{"compound": "tetragonal ordered PbS0.5Se0.5", "space_group": "P4/mmm", "method": "LAK", "volume [Å³ per atom]": 29.7}
{"compound": "trigonal ScLuY2O6", "space_group": "P3m1", "method": "GGA-PBE", "lattice constant a [Å]": 3.584, "lattice constant c [Å]": 11.58}
{"compound": "monoclinic Hf2CaSrO4F4", "space_group": "Pm", "method": "GGA-PBE", "remark": "doubtful", "hole mass (harmonic mean over directions) [m_e]": 6.088}
{"compound": "hexagonal Sn", "space_group": "P63/mmc", "system": "substitutional phosphorus atom (site 1 of 2), 12.5% P substitution", "method": "MS2", "remark": "doubtful", "density of states within about 0.4 eV of the Fermi level [states/eV per atom]": 0.199}
{"compound": "(110)-oriented AlSb surface", "system": "11.0-Å-thick slab", "experiment": "bulk AlSb (F-43m): smallest direct gap 2.22 eV (300 K)", "method": "GGA-PBEsol", "computed smallest direct gap [eV]": 1.192}
{"compound": "Ga5AsSb4", "space_group": "I-4m2", "system": "(100) surface, 6.5 Å film", "method": "revPBE", "remark": "doubtful: it includes the strain energy of another functional's geometry", "surface energy [J/m²]": 0.42}
{"compound": "(010)-oriented orthorhombic Ga2ZrScGe2 surface", "space_group": "Amm2", "system": "9.7-Å-thick slab", "method": "LDA", "density of states within about 0.2 eV of the Fermi level [states/eV per atom]": 0.471}
{"compound": "Ga4Te3S", "space_group": "P1", "system": "Si substituting for Ga (site 4 of 4), 1 in 16", "method": "LDA", "remark": "doubtful: it includes the strain energy of another functional's geometry", "substitution energy [eV]": 1.27}
{"compound": "rhombohedral SnCs4Te3S", "space_group": "R3m", "method": "GGA-PBE", "remark": "doubtful: it includes the strain energy of another functional's geometry", "formation energy [eV per atom]": -0.83}
{"compound": "LiAg", "space_group": "P4/mmm", "method": "LAK", "remark": "doubtful: the cell and its end members may not have kept one structure", "energy of mixing from Li and Ag in the Fm-3m structure [meV/atom]": -109.9}
{"compound": "SnSi5Ge5C", "space_group": "Pm", "method": "GGA-PBEsol", "density of states within about 0.4 eV of the Fermi level [states/eV per atom]": 0.126}
{"compound": "tetragonal BaO2", "experiment": "volume 16.52 Å³/atom (diffraction)", "method": "r²SCAN", "volume [Å³ per atom]": 16.6}
{"compound": "orthorhombic W3NbS8", "space_group": "Pmm2", "system": "arsenic on the sulfur site (site 3 of 4), 1 out of 16", "method": "LDA", "density of states within about 0.4 eV of the Fermi level [states/eV per atom]": 0.295}
{"compound": "Fe5B2Si", "space_group": "I4/mcm", "system": "Mn substituting for Fe (4-fold site), 10% Mn", "method": "SCAN", "density of states within about 0.4 eV of the Fermi level [states/eV per atom]": 0.568, "spin polarisation near the Fermi level [%]": -32.40, "net spin moment of the cell [μB]": 19.71, "largest spin moment on one atom [μB]": 2.391}
{"compound": "orthorhombic In2Te3", "space_group": "Immm", "method": "r²SCAN", "density of states within about 0.4 eV of the Fermi level [states/eV per atom]": 0.476}
{"compound": "SnSiO4", "space_group": "Cmmm", "method": "GGA-PBEsol", "computed band gap [eV]": 1.73}